Computed values

Nb2PbCF2 (P-3m1) | DFT-PBEsol | magnetic moment: 0.00 μB per atom
KLiSn4Te5 (I-4) | DFT-PBE | electron effective mass: 0.34 m_e
neodymium niobate (P21/c) | DFT-r2SCAN | average volume per atom: 13.3 A^3/atom; vs lab value: NdNbO4 (C2/c): volume = 13.22 Å³/atom (diffraction)
LiRbBr2 (Cmc21) | DFT-r2SCAN (remark: without LO-TO splitting) | ω_max(Γ): 347 cm^-1
AlCoNd2O6 (R-3), temperature: 300 | r2SCAN+U | largest principal value of the r2SCAN+U BTE lattice thermal conductivity tensor at 300 K: 6.11 W/m-K | average κ_L at 300 K without isotope scattering (r2SCAN+U, phonon BTE): 4.87 W/m-K | four-phonon scattering fraction for heat-carrying modes at 300 K from the Boltzmann transport equation with r2SCAN+U: 14 % | thermal-conductivity-weighted median phonon mean free path Λ_50 at 300 K (Boltzmann transport, r2SCAN with Hubbard U): 19.5 nm
chalcopyrite GaInP2 | r2SCAN+rVV10 | magnetic moment: 0.00 μB per atom
MnLi2O2 (P-3m1) | DFT-r2SCAN | ρ_calc: 3.69 g/cm³ | energy above the lowest-energy combination of other phases: 39 meV per atom | cohesive energy: 4.34 eV per atom
Li2PdZnGa2 (P-3m1) | DFT-PBEsol | mean linear thermal expansion coefficient at 300 K (full QHA, PBEsol): 30.9 10⁻⁶/K | fraction of the positive thermal expansion canceled by negative-Grüneisen modes at 300 K (PBEsol): 0.0 % | bulk modulus at 0 K times the square of the mean linear thermal expansion coefficient at 300 K (PBEsol): 47.2 J/(m³ K²)
FeCuLa2O6 (Fm-3m) | r2SCAN+U | smallest energy separation to the next band among states near the valence band maximum: 0.00 eV | smallest principal effective mass of holes: 0.44 m_e | largest principal effective mass of holes: 0.44 m_e | splitting between the top two valence bands at the VBM: 0.00 eV
In2Mg3Li (P-62m) | DFT-r2SCAN | ΔE_f: -0.14 eV per atom
Ti2LiN3 (Cmcm) | DFT-r2SCAN | calculated E_g: 0.14 eV
barium oxide (P4/nmm) | DFT-r2SCAN (remark: without LO-TO splitting) | ω_max(Γ): 299 cm^-1; vs lab value: BaO (Fm-3m): highest zone-centre phonon = 146 cm⁻¹ (infrared TO mode)
PbInBr3 (Cmcm) | DFT-HSE06 | calculated minimum direct band gap: 2.79 eV
AgInSn (Fmmm) | DFT-r2SCAN | magnetic moment: 0.00 μB per atom
dicesium trisulfide (Cmc21) | r2SCAN+rVV10 | maximum thickness-extensional electromechanical coupling k_t²: 0.7 % | piezoelectric charge coefficient d_33 along the direction of its maximum: 7.9 pC/N | largest e_33 over all crystal orientations: 0.09 C/m² | maximum effective transverse piezoelectric coefficient e31,f: 0.17 C/m² | maximum longitudinal piezoelectric voltage coefficient: 142.3 mV m/N | (e31,f²/ε)_max: 0.5 GPa
Be2PtLi (Fm-3m) | DFT-r2SCAN | ΔE_f: -0.53 eV per atom